Simulation summary

HISS gives ordered InP0.25As0.75 [No. 156] a calculated electronic band gap of 0.93 eV.

r²SCAN gives ZrNi6Si4 [No. 187] a phonon contribution to the basal-plane electrical resistivity at 300 K of 57.73 μΩ·cm, a c-axis ρ_e-ph at 300 K of 30.87 μΩ·cm, an EPC constant λ of 0.482 and a mean free path of electrons at 300 K of 4.615 nm.

PET-OMAD-S (machine-learned potential) predicts that 2H-AgAlO2 (under uniaxial strain of +1% in the [0001] direction) has a V/N of 11.0 A^3/atom. When unstrained AgAlO2 (P63/mmc) is measured, the volume is 11.09 Å³/atom (diffraction).

DD-r²SCANH predicts that WAlO4 [No. 12] (ε_biax = +1% in the (010) plane) has a calculated E_g^dir of 2.894 eV.

HSE06 predicts that MgCeSn [No. 139] (ε_biax = +2% in the (100) plane) has a DOS near E_F (about ±0.2 eV) of 0.316 states/eV per atom, a degree of spin polarisation around E_F of 18.98 %, a largest local spin magnetic moment μ_spin of 1.054 μ_B, a strain energy of 6.590 meV/atom and a ⟨σ_∥⟩ (tension positive) of 1.877 GPa. Experimentally, unstrained MgCeSn (Pnma) has an ordered moment of 1.45 μB (for Ce, 2 K, neutron powder diffraction).

TPSS gives In2SnS [No. 122] an E_f of -0.16 eV per atom.

r²SCAN+rVV10 gives TaNiSi [No. 216] (under biaxial strain of +2% in the (001) plane, other dimensions fixed) a DOS near E_F (about ±0.2 eV) of 0.713 states/eV per atom, an average electron speed at the Fermi level of 3.883 10⁵ m/s, a Drude ħω_p (rms average over x, y and z) of 4.602 eV, an ω_p (basal plane) of 4.585 eV, an intraband plasma frequency ω_p (E ∥ c) of 4.635 eV and an orientation-averaged ρλ product of 9.760 10⁻¹⁶ Ω m².

PBEsol gives Tl2ZrCl4IBr [Cm] (+3% biaxial strain in the (001) plane) a V/N of 31.5 A^3/atom.

PBEsol predicts that ordered Ba0.75Sr0.25 [No. 221] has an intrinsic resistivity at 300 K of 84.0 μΩ·cm.

r²SCAN+SOC gives SrAu2SiSSe3 [No. 1] an E_f of -0.83 eV per atom.

r²SCAN predicts that In3BP3As [No. 38] has a V/N of 22.5 A^3/atom.

HSE06 gives CoCu4 [No. 12] a net magnetization of 0.40 μ_B/atom.